C12H12Cl2CuN8O8 (C2/m): theory against experiment

Volume: calculated: r2SCAN+rVV10 9.98 Å³/atom | measured: 10.77 Å³/atom (296 K, diffraction)